| Formula | Space group | Case | Method | Cell volume per atom [Å³ per atom] | experiment |
|---|---|---|---|---|---|
| Hg4Se3S | Amm2 | at 2 GPa | Stillinger-Weber (force field) | 28.3 | - |
| ZrIrCoAl | No. 216 | - | HSE06 | 15.2 | - |
| CaIn2Se4 | No. 97 | - | r2SCAN | 28.0 | - |
| MgPb4TeS3Se | Cm | - | PBEsol | 26.2 | - |
| CaPbTi2O6 | Amm2 | - | r2SCAN | 12.7 | - |
| half-Heusler TiPdGe | - | -1.5% biaxial strain in the (110) plane | LDA | 16.3 | unstrained TiPdGe (P-62m): volume = 15.52 Å³/atom (293 K, diffraction) |
| NiAsSe | No. 31 | - | LDA | 16.3 | NiAsSe (P213): volume = 16.66 Å³/atom (diffraction) |
| Co4Ni2Al5In | I4/mmm | - | r2SCAN | 12.0 | - |
| zinc diarsenide (ZnAs2) | No. 98 | - | PET-OMAD-S (machine-learned potential) | 20.8 | ZnAs2 (P21/c): volume = 23.29 Å³/atom (diffraction) |
| ordered Sc0.25Al0.75N | No. 156 | -0.5% biaxial strain in the (0001) plane | r2SCAN | 11.3 | - |
| WNbC2 | Pmm2 | - | MACE-MPA-0 (machine-learned potential) | 10.9 | - |
| ZnTlAsSe | No. 160 | - | r²SCAN-L | 27.3 | - |